Calculations on Cu2MnGeS4 [I-42m] with HSE yield a max. atomic spin moment ms of 4.444 Bohr magnetons. Experimentally, Cu2MnGeS4 (Pmn21) has an ordered moment of 4.3 μB (for Mn, neutron diffraction).

With GGA-PBEsol, we obtain for MnFe3 [Pmma, orthorhombic] a distance from manganese to the furthest atom in its first coordination sphere of 2.815 Å.

With rev-vdW-DF2, we obtain for Hf3PtS2Se6 [P2/m] (+1% uniaxial strain along [010]) a cell volume per atom of 23.5 Å3/atom.

With vdW-DF3-opt1, we obtain for WOCl4 [I4] a bulk modulus K of 18 GPa.

With TM, we obtain for InBi [P-6m2, hexagonal] (+1% [0001] uniaxial strain) (remark: doubtful: it relaxed to a cell whose proportions differ from the given one's by over 8%) a cell volume per atom of 28.0 Å3/atom. When unstrained InBi (P4/nmm) is measured, the volume is 29.88 Å³/atom (diffraction).

Calculations on BaCa2Zn2CdIn [R3m, rhombohedral] with HSE yield a density of states within about 0.2 eV of the Fermi energy of 0.509 states/eV per atom.

With PET-OMat-S (machine-learned potential), we obtain for CuNiAl [P3m1, trigonal] a cell volume per atom of 12.6 Å3/atom.

With HSE06+D3(BJ), we obtain for I [I4/mmm, tetragonal] (at a pressure of 6 GPa) a calculated energy gap of 0.00 eV. When I2 (orthorhombic) at ambient pressure is measured, the band gap is 1.3 eV (approximate value).

Calculations on Hf3Mn2Ag [P4/mmm, tetragonal] (at a pressure of 5 GPa) with GGA-PBEsol yield a density of states within about 0.2 eV of the Fermi energy of 0.779 states/eV per atom.

With r2SCAN+D3(BJ), we obtain for AsSe [P21/c, monoclinic] (-1% [010] uniaxial strain) a hole effective mass mh* harmonically averaged over directions of 0.793 mₑ.

With r²SCAN, we obtain for BaPbGa4O8 [Pm, monoclinic] a me* of 0.49 mₑ.

With GGA-PBEsol, we obtain for La3Zr3Pd8 [R3] a calculated energy gap of 0.00 eV.

With HSE, we obtain for AlAgMo2O8 [P-3m1, trigonal] a cell volume per atom of 14.5 Å3/atom.

Calculations on Ni2CoAl4 [P4/mmm, tetragonal] with MACE-MPA-0 (machine-learned potential) yield a minimum optical phonon frequency ω_min at the Γ point (imaginary modes negative) of 146.8 cm-1.

Calculations on GaNbO4 [C2/m, monoclinic] ((001) biaxial strain, ε = +3%) with r²SCAN (remark: doubtful) yield a me* of 2.08 mₑ.

Calculations on BaSrAgBi [F-43m, cubic] ((111) biaxial strain, ε = -1%) with LAK yield a strain energy of 1.264 meV/atom and a mean biaxial stress (tension positive) of -0.507 GPa.

Calculations on BeHgGeSe4 [I-4, tetragonal] with HSE yield a calculated energy gap of 1.76 eV.

Calculations on La3Fe2Ge4 [C2/m, monoclinic] with MACE-MPA-0 (machine-learned potential) yield a minimum optical phonon frequency ω_min at the Γ point (imaginary modes negative) of 64.27 cm-1.

Calculations on Pb2MoWO8 [I-4, tetragonal] with GGA-PBEsol yield a cell volume per atom of 14.8 Å3/atom.

Calculations on Mg5HgS4Te2 [P3m1, trigonal] with MACE-MPA-0+D3(BJ) (machine-learned potential) (remark: without LO-TO splitting) yield a highest-frequency Γ mode without LO–TO splitting of 371 cm-1.

Calculations on LiHf2N3 [P-3m1, trigonal] with r²SCAN yield a calculated energy gap of 2.32 eV.

Calculations on TiSnPtS6 [P3m1, trigonal] (at the lattice parameters of ZrSnPtS6) with HSE yield a calculated energy gap of 1.07 eV.

With r2SCAN+D3(BJ)-ATM, we obtain for C9H7N5 [P-1] (at 4.5 GPa) a me* of 2.61 mₑ.

Calculations on Ta2Ru3 [C2/m, monoclinic] with r²SCAN yield an average distance from the Ru site to its 12 nearest neighbors of 2.786 Å.

Calculations on ordered Hf0.75Ti0.25P [P-3m1, trigonal] with PET-OMAD-S (machine-learned potential) yield a cell volume per atom of 16.9 Å3/atom.

Calculations on Pt with SevenNet-l3i5 (machine-learned potential) yield a shear modulus (VRH average) of 56.77 GPa, a Young's modulus (Voigt–Reuss–Hill average) of 158.2 GPa, a C11 of 295.2 GPa, a C12 of 224.1 GPa, a C44 of 77.67 GPa and a νH of 0.394. As measured, it has a shear modulus of 64 GPa (approximate, depends on sample preparation), a Young's modulus of 168 GPa (isotropic), a C11 of 346.7 GPa (single crystal, 300 K), a C12 of 250.7 GPa (single crystal, 300 K), a C44 of 77 GPa (fcc) and a Poisson's ratio of 0.377 (cast).

With r²SCAN, we obtain for Hf2Cu2GeSiSb2 [P-4m2] a mass density of 9.396 g/cm3, a ⟨dNN⟩ of 2.704 Å, a unit-cell parameter a of 3.801 Å, a c-axis lattice parameter of 10.13 Å and an average distance from the Hf site to its 8 nearest neighbors of 2.870 Å.

Calculations on Y2Ir2Co [Immm, orthorhombic] (at a pressure of 15 GPa) with GGA-PBEsol yield a unit-cell parameter a of 3.999 Å, a unit-cell parameter b of 5.339 Å, a c-axis lattice parameter of 8.040 Å, a mass density of 12.02 g/cm3 and a ⟨dNN⟩ of 2.561 Å.

With HSE, we obtain for Cs2TlPO4 [Imm2] a formation energy from the elements of -2.02 eV per atom.

With PET-OMAD-S (machine-learned potential), we obtain for Ba2WO5 [Pnma, orthorhombic] a cell volume per atom of 15.1 Å3/atom.

Calculations on TiCo2NiSi5 [P3m1, trigonal] with MS2 (remark: doubtful: it includes the strain energy of another functional's geometry) yield a formation energy from the elements of -0.35 eV per atom.

With PET-OMat-S (machine-learned potential), we obtain for PrLuSe3 [Cmcm, orthorhombic] a formation energy from the elements of -1.88 eV per atom.